Compound, Symmetry, System, Functional, Remark, Volume per atom [A^3/atom], observed
In2AlP3, P3m1, -, PET-OMAD-S (machine-learned potential), -, 24, -
Cd7Al, P4/mmm, -, PBE, -, 22, -
NdCoGa3, Pm-3m, -, PBE, -, 18, -
TiW2NbSi4, Pmm2, -, r²SCAN, -, 15, -
pseudobrookite magnesium dititanate, -, under an applied pressure of 6 GPa, GFN1-xTB (tight binding), -, 9, MgTi2O5 (Cmcm) at ambient pressure: volume 11.37 Å³/atom (diffraction)
TiMoS4, Pm, -, PBE+D3(BJ), -, 17, -
ordered Ge0.25Si0.75, C2/m, -, PET-MAD-S 1.6 (machine-learned potential), -, 21, -
Sr2NiTeO6, I4/m, -, PBE, not the ground state, 13, Sr2NiTeO6 (C2/m): volume 12.34 Å³/atom (diffraction)
IrPtSi2, P21/m, -1.2% isotropic strain within the (001) plane, PBE, -, 15, -
ScTlGe, F-43m, -, r²SCAN, -, 25, -
RuNiAl2, P4/mmm, -0.8% uniaxial strain along [001], r²SCAN, -, 13, -
In2SbAs, P-4m2, -, PBEsol+D3(BJ), -, 31, -
SnCuO2, P4mm, under an applied pressure of 4 GPa, PBE+D3(BJ), -, 13, -
ordered PbZr0.5Hf0.5O3, P4/mmm, -, SevenNet-l3i5 (machine-learned potential), -, 15, -
silver bismuth tetraiodide (AgBiI4), Imma, -, vdW-DF, -, 44, -
Li3N, P6/mmm, +1% biaxial strain in the (0001) plane, PBEsol, -, 11, unstrained Li3N (P6/mmm): volume 11.36 Å³/atom (diffraction)
Fe2NiSi, F-43m, under an applied pressure of 20 GPa, PBE, -, 10, -
hafnium carbide (HfC), P63/mmc, -, WC, -, 15, -
ordered PbSe0.25S0.25Te0.5, P2/m, -, MACE-MPA-0 (machine-learned potential), -, 32, -
TiTa2NbC4, Cm, -, PBEsol, -, 11, -
ordered Ga0.2Al0.8As0.6Sb0.4, R3m, -, PBEsol, -, 25, -
InGaAlSb3, P3m1, +1.5% [1-100] uniaxial strain, r²SCAN, -, 31, -
PbCaHf2O6, Pmm2, under an applied pressure of 6 GPa, SevenNet-0+D3(BJ) (machine-learned potential), -, 14, -
Ti2Pt3S2Se8, P-3m1, -, GFN1-xTB (tight binding), -, 18, -
SnGe, F-43m, +1.5% biaxial strain in the (001) plane, LDA, -, 28, -
YInAlN3, I4mm, -, LDA, -, 12, -
Co2NiAl3, P-3m1, -, EAM (force field), -, 13, -
YInGa2Al2As6, Cm, -, LDA, -, 25, -
Pb2HfSnO6, P4/mmm, -, PBEsol, -, 14, -
VReS2Te2, P-6m2, +2% isotropic strain within the (0001) plane, PBE+D3(BJ), -, 19, -
Ge3HfTi2O9, P4mm, -, rVV10, -, 13, -
ordered CsI0.5Br0.5, Fm-3m, +1.6% isotropic strain within the (001) plane, LAK, -, 46, -